DFT results

Calculations on rock-salt LuBi [Fm-3m] (-0.5% uniaxial strain along [001]) with GGA-PBEsol yield a density of 11.10 g/cm³, a mean distance to the nearest neighbour of 3.051 Å, a shortest distance from Lu to its first shell of neighbours of 3.051 Å, a longest distance from Lu to its first shell of neighbours of 3.068 Å and a mean transverse strain of 0.046 %.
Calculations on Ni$_{2}$HgGa [P4$_{2}$/mmc] with r²SCAN yield a density of 11.74 g/cm³, a mean distance to the nearest neighbour of 2.531 Å, a lattice constant a of 6.190 Å, a lattice constant c of 5.725 Å and a mean distance from the Ni site to its 12 nearest neighbours of 2.691 Å.
With r²SCAN, we obtain for Sc2Ga2SnO8 [C2/m] a density of 5.192 g/cm³, a mean distance to the nearest neighbour of 1.990 Å, a lattice constant a of 11.26 Å, a lattice constant b of 3.112 Å, a lattice constant c of 10.22 Å and a β of the conventional cell of 121.8 °.
With r²SCAN, we obtain for HgGeZn2Te4 [C2/m] a density of 7.459 g/cm³, a mean distance to the nearest neighbour of 2.851 Å, a lattice constant a of 13.84 Å, a lattice constant b of 4.144 Å, a lattice constant c of 7.215 Å and a β of the conventional cell of 100.2 °.
With r²SCAN, we obtain for BaRh$_{2}$B$_{2}$ [I4/mmm] a density of 6.921 g/cm³, a mean distance to the nearest neighbour of 2.374 Å, a lattice constant a of 3.912 Å, a lattice constant c of 11.44 Å and a mean distance from the Rh site to its 4 nearest neighbours of 2.101 Å. When BaRh2B2 (I4/mmm) is measured, a = 3.915, c = 11.25 Å (diffraction).
With GGA-PBEsol, we obtain for FeSnAl [I4mm] a density of 7.325 g/cm³, a mean distance to the nearest neighbour of 2.604 Å, a lattice constant a of 3.277 Å, a lattice constant c of 8.508 Å and a mean distance from the Sn site to its 10 nearest neighbours of 2.770 Å.
Calculations on Co$_{3}$In$_{2}$ [P$\bar{3}$m1] with r²SCAN yield a density of 8.416 g/cm³, a mean distance to the nearest neighbour of 2.522 Å, a lattice constant a of 4.106 Å, a lattice constant c of 5.492 Å and a mean distance from the Co site to its first shell of neighbours of 2.610 Å.
Calculations on CuIn$_{4}$ [I4$_{1}$/a] with GGA-PBEsol yield a density of 7.793 g/cm³, a mean distance to the nearest neighbour of 2.722 Å, a lattice constant a of 6.013 Å, a lattice constant c of 12.32 Å and a mean distance from the Cu site to its 8 nearest neighbours of 2.731 Å.